Experimentally, unstrained SiO2 (P42/mnm) has an optical gap of 8.75 eV (single crystal, 290 K, optical absorption threshold). With revTPSS, we obtain for alpha-cristobalite silicon dioxide in P41212, tetragonal (-1% strain applied along the [110] axis) a calculated lowest direct band-gap energy E_dir of 5.868 eV.

Calculations on Bi4Sb2Te9 in C2/m (-4.5% uniaxial strain along [010]) with PBE+D3(BJ) (remark: doubtful: the gap is so narrow that the bands may be crossed or inverted) yield a calculated lowest direct band-gap energy E_dir of 0.024 eV.

Calculations on thortveitite (Sc2Si2O7) in C2/m with GW (G0W0@PBE) yield a calculated lowest direct band-gap energy E_dir of 7.369 eV.

Experiment gives unstrained In6Se7 (P21/m) a smallest direct gap of 0.81 eV (20 K, microthermoreflectance). With r2SCANh, we obtain for In6Se7 in P21/m (+2.4% biaxial strain in the (001) plane) (remark: doubtful) a calculated lowest direct band-gap energy E_dir of 0.806 eV.

With PBE0, we obtain for NaCuO in I4/mmm, tetragonal a calculated lowest direct band-gap energy E_dir of 3.566 eV.

With HSE06, we obtain for MoSn2 in P6222, hexagonal (+1.6% isotropic strain within the (0001) plane) (remark: doubtful: the step to a band edge, which was taken from another method's bands, may not hold here) a calculated lowest direct band-gap energy E_dir of 0.739 eV.

Calculations on GeSi3O8 in P2/m (-1% biaxial strain in the (001) plane) with PBEsol yield a calculated lowest direct band-gap energy E_dir of 3.682 eV.

Calculations on AlSc2InN4 in I4/mmm with PBEsol+SOC yield a calculated lowest direct band-gap energy E_dir of 0.835 eV.

With HSE06@PBE, we obtain for ZrSiC2 in P63mc, hexagonal a calculated lowest direct band-gap energy E_dir of 1.337 eV.

Calculations on Li2TaNbO6 in P4/mmm with HSE06@PBE yield a calculated lowest direct band-gap energy E_dir of 3.886 eV.

Calculations on Sr2Ca2As2O in Cmm2, orthorhombic (-1% isotropic strain within the (100) plane) with rev-vdW-DF2 yield a calculated lowest direct band-gap energy E_dir of 1.248 eV.

With HSE06, we obtain for ordered Ga0.4Al0.6Sb in I-4m2, tetragonal (at 6 GPa) a calculated lowest direct band-gap energy E_dir of 1.423 eV.

With HSE06@PBE, we obtain for a two-dimensional (2D) nanosheet of ordered Mg0.5Cd0.5Cl2 (uniaxially strained in-plane by +2%, normal to a shortest lattice vector) a calculated lowest direct band-gap energy E_dir of 5.809 eV.

In the lab, Ga0.75Al0.25N (alloy, P63mc) shows a band gap of 3.95 eV (film, 106 nm, 300 K, spectroscopic ellipsometry). With HSE06@PBE, we obtain for ordered Ga0.75Al0.25N in P3m1, trigonal a calculated lowest direct band-gap energy E_dir of 3.646 eV.

Calculations on Rb3Au3Sb2 in R-3m, rhombohedral with RPBE yield a calculated lowest direct band-gap energy E_dir of 1.324 eV.

Calculations on defect chalcopyrite cadmium gallium telluride in I-4, tetragonal with PBEsol yield a calculated lowest direct band-gap energy E_dir of 1.127 eV.